Simulation summary

crystal & symmetry & system & theory & remark & result & expt. \\
\hline
SnGeSi10 & Cm & +1.2% biaxial strain in the (001) plane & GGA-PBEsol & doubtful: the gap is so narrow that the bands may be inverted & hole conductivity effective mass (directional harmonic mean) 0.189 m_0 & - \\
Fe2CoNi & P4/mmm & - & DFT-LDA & - & net spin moment 1.90 μB per atom & - \\
TaNbO5 & Cm & +4.5% shear strain between [100] and [010] & PBE0@PBE & - & calculated energy gap 4.75 eV & - \\
ordered Mg0.5Zn0.5Cl2 & C2/m & +1.6% biaxial strain in the (100) plane, other dimensions held & r2SCAN+D4 & - & calculated energy gap 4.98 eV & - \\
AuCl & - & sheet, on the lattice of AuBr & HSE & - & EA 3.12 eV & - \\
ordered Cd0.5Zn0.5Se & R3m & - & GGA-PBEsol & - & atomic volume 25.2 Å3/atom & - \\
Ti2HfO5 & Cm & -1.2% biaxial strain in the (001) plane & GGA-PBEsol & - & first-shell O bond distance (max.) 2.231 Å; out-of-plane strain normal to (001) 0.904 % & - \\
FeNiSi2O6 & R-3 & +1% biaxial strain in the (0001) plane & GGA-PBE & - & net spin moment 0.60 μB per atom & - \\
spinel CdY2Se4 & - & - & DFT-LDA & - & effective mass of electrons 0.13 m_0 & - \\
β-GaAlO3 & - & - & GLLB-SC & - & hole conductivity effective mass (directional harmonic mean) 5.125 m_0 & - \\
Bi2Te3 & R-3m & -2% biaxial strain in the (0001) plane & GFN1-xTB (tight binding) & - & strain-induced change in total energy 3.275 meV/atom; mean in-plane stress (negative in compression) -0.875 GPa & - \\
GaP & P63mc & on the lattice of GaAs & GGA-PBE & - & C33 109.6 GPa; C44 36.86 GPa; Poisson's ratio νH in the Hill approximation 0.101; longitudinal acoustic velocity (polycrystalline average) 5.212 km/s; S-wave velocity of the polycrystalline material 3.471 km/s; θD from the mean sound velocity 393.0 K & unstrained GaP (F-43m): Poisson's ratio = 0.31 (single crystal), longitudinal speed of sound = 6.33 km/s, transverse speed of sound = 3.75 km/s; unstrained GaP (zincblende, F-43m): Debye temperature = 450 K (0 K) \\
3C-Ag & - & - & r²SCAN & - & mean density of states in a window of roughly ±0.2 eV centred on EF 0.257 states/eV per atom; mean Fermi speed 14.73 10⁵ m/s; G_VRH 29.51 GPa; E_VRH 80.83 GPa; C11 124.0 GPa; C12 92.75 GPa & shear modulus = 28 GPa (fcc), Young's modulus = 81 GPa (fcc, 293 K), C11 = 124 GPa (fcc, 298 K), C12 = 92 GPa (fcc) \\
TaSiC2 & P3m1 & -1% biaxial strain in the (10-10) plane & SevenNet-l3i5 (machine-learned potential) & - & strain-induced change in total energy 2.523 meV/atom; mean in-plane stress (negative in compression) -3.285 GPa & - \\
AlP & F-43m & on the lattice of AlAs & HSE06@PBE & - & calculated energy gap 2.47 eV & unstrained AlP (cubic, F-43m): band gap = 2.42 eV \\
Cu3TeS3Cl & R3m & - & PET-OMAD-S (machine-learned potential) & - & atomic volume 19.4 Å3/atom & volume = 20.34 Å³/atom (293 K, diffraction) \\
YSc2N3 & Immm & +0.5% uniaxial strain along [100] & r²SCAN & - & calculated smallest direct gap 0.953 eV & - \\
TiInP2 & P4/mmm & on the lattice of ScInP2 & DFT-LDA & - & mean density of states in a window of roughly ±0.2 eV centred on EF 0.659 states/eV per atom; mean Fermi speed 4.422 10⁵ m/s; largest on-site spin moment 0.000 μ_B & - \\
Pb4Zn2SeTe5 & Pm & -0.8% biaxial strain in the (010) plane & GGA-PBE & - & calculated smallest direct gap 0.908 eV & - \\
ZrNbCl6 & Fm-3m & - & GGA-PBEsol & - & atomic volume 29.1 Å3/atom & - \\
TiSi2O6 & C222 & P2 order with 33% unlike pairs & HSE & - & calculated energy gap 5.21 eV & - \\
η-AuSn4 & Ccce & -0.5% biaxial strain in the (001) plane & r²SCAN & - & mean density of states in a window of roughly ±0.2 eV centred on EF 0.400 states/eV per atom; strain-induced change in total energy 0.467 meV/atom; mean in-plane stress (negative in compression) -0.572 GPa & - \\
NbP & I41md & - & PET-OMAD-S+D3(BJ) (machine-learned potential) & - & frequency of the lowest Γ-point optical mode (negative values denote imaginary frequencies) 179.1 cm^-1 & - \\
PtRuGeSi & Pm & - & PET-OMat-S (machine-learned potential) & - & G_VRH 76.86 GPa; E_VRH 201.3 GPa; Poisson's ratio νH in the Hill approximation 0.309; longitudinal acoustic velocity (polycrystalline average) 5.057 km/s; S-wave velocity of the polycrystalline material 2.657 km/s; θD from the mean sound velocity 357.7 K & - \\